{"compound": "ZrFe3Co2", "space_group": "Imm2", "method": "r2SCAN+rVV10", "average volume per atom [Å³/atom]": 13}
{"compound": "PbHg2ZnSe4", "space_group": "Pm", "method": "PBEsol", "average volume per atom [Å³/atom]": 28}
{"compound": "PdSn intermetallic", "space_group": "P2_13", "method": "r2SCAN+rVV10", "average volume per atom [Å³/atom]": 18, "experiment": "PdSn (Pnma): volume = 18.74 Å³/atom (diffraction)"}
{"compound": "normal spinel Al2MgO4", "method": "PET-MAD-S 1.6 (machine-learned potential)", "average volume per atom [Å³/atom]": 9, "experiment": "volume = 9.42 Å³/atom (diffraction)"}
{"compound": "La2NiZn intermetallic", "space_group": "Amm2", "system": "-1.5% biaxial strain in the (001) plane", "method": "HSE06", "average volume per atom [Å³/atom]": 26}
{"compound": "ordered Mg0.5Zn0.25Cd0.25Se", "space_group": "Cm", "method": "PBEsol", "average volume per atom [Å³/atom]": 26}
{"compound": "Cu2In intermetallic", "space_group": "Cmcm", "method": "MS-B86bl", "average volume per atom [Å³/atom]": 15}
{"compound": "LaZrBiO6", "space_group": "P312", "method": "SCAN", "average volume per atom [Å³/atom]": 15}
{"compound": "BaSrMg2", "space_group": "P4/mmm", "method": "vdW-DF3-opt2", "average volume per atom [Å³/atom]": 38}
{"compound": "ordered Sn0.6Si0.1Ge0.3", "space_group": "R3m", "method": "HSE06", "average volume per atom [Å³/atom]": 30}
{"compound": "CO2", "space_group": "R-3c", "system": "at 1 GPa", "method": "r2SCAN+D3(BJ)", "remark": "doubtful", "average volume per atom [Å³/atom]": 13, "experiment": "CO2 (Pa-3) at ambient pressure: volume = 14.82 Å³/atom (150 K, diffraction)"}
{"compound": "CN", "space_group": "Pnnm", "system": "-1.5% biaxial strain in the (010) plane", "method": "PET-OMat-S (machine-learned potential)", "average volume per atom [Å³/atom]": 6}
{"compound": "TiGaSi (titanium gallium silicide)", "space_group": "Cmcm", "system": "+1.2% biaxial strain in the (001) plane", "method": "HISS", "average volume per atom [Å³/atom]": 15}
{"compound": "Mg2YFe2 intermetallic", "space_group": "I4/mmm", "method": "r²SCAN", "average volume per atom [Å³/atom]": 20}
{"compound": "SrSn2Bi", "space_group": "P4/mmm", "method": "r²SCAN", "average volume per atom [Å³/atom]": 30}
{"compound": "KYSe2", "space_group": "P-3m1", "method": "PET-OMAD-S (machine-learned potential)", "average volume per atom [Å³/atom]": 29}
{"compound": "wolframite InTaO4", "space_group": "P2/c", "method": "PBEsol", "average volume per atom [Å³/atom]": 12, "experiment": "volume = 11.98 Å³/atom (diffraction)"}
{"compound": "Cr2AlB (chromium aluminum boride)", "space_group": "P6_3/mmc", "system": "-0.8% uniaxial strain along [11-20]", "method": "LDA", "average volume per atom [Å³/atom]": 11}
{"compound": "V2Ta2CN", "space_group": "P3m1", "method": "PET-OMAD-S (machine-learned potential)", "average volume per atom [Å³/atom]": 12}
{"compound": "YGaTe2 (yttrium gallium telluride)", "space_group": "Amm2", "method": "LDA", "average volume per atom [Å³/atom]": 25}
{"compound": "NiAs-type AlAs", "method": "SCAN", "average volume per atom [Å³/atom]": 18, "experiment": "AlAs (F-43m): volume = 22.67 Å³/atom (diffraction)"}
{"compound": "CdSe (cadmium selenide)", "space_group": "P4_2/mnm", "method": "PBEsol", "average volume per atom [Å³/atom]": 30, "experiment": "CdSe (P63mc): volume = 28.05 Å³/atom (diffraction)"}
{"compound": "ordered AgSn0.5Ge0.5Br3", "space_group": "R3", "method": "r2SCAN+SOC", "average volume per atom [Å³/atom]": 32}
{"compound": "TlSnI3 (thallium tin iodide)", "space_group": "R-3", "method": "HISS", "average volume per atom [Å³/atom]": 48}
{"compound": "La2ZnIn intermetallic", "space_group": "Pmm2", "method": "r2SCAN+rVV10", "average volume per atom [Å³/atom]": 27}
{"compound": "3R-GaAgO2", "method": "PET-OMAD-S (machine-learned potential)", "average volume per atom [Å³/atom]": 12, "experiment": "GaAgO2 (Pna21): volume = 13.59 Å³/atom (293 K, diffraction)"}
{"compound": "Ni5Sn", "space_group": "Cmmm", "method": "PET-OMat-S (machine-learned potential)", "average volume per atom [Å³/atom]": 12}
{"compound": "As4Te3", "space_group": "R-3m", "method": "LDA", "average volume per atom [Å³/atom]": 25}
{"compound": "Ag2BaSiSe2S2", "space_group": "Fmm2", "method": "r2SCAN+D3(BJ)", "average volume per atom [Å³/atom]": 24}
{"compound": "WNbFe", "space_group": "Imma", "method": "HISS", "average volume per atom [Å³/atom]": 15}
{"compound": "Cd3Nd intermetallic", "space_group": "Fm-3m", "method": "MACE-MPA-0 (machine-learned potential)", "remark": "not the ground state", "average volume per atom [Å³/atom]": 24}
{"compound": "Ca3Y intermetallic", "space_group": "Pm-3m", "method": "TM", "average volume per atom [Å³/atom]": 39}